Task: estimate the r2SCAN meta-GGA result for HfPdCdAl (space group F4̄3m).
Answer: atomic volume 17.6 Å3/atom

Task: estimate the r²SCAN+D3(BJ) result for C₄H₅N₃O₂ (space group P1) (at 2 GPa).
Answer: atomic volume 8.4 Å3/atom
As measured, C4H5N3O2 (P1) at ambient pressure has a volume of 9.69 Å³/atom (105 K, diffraction).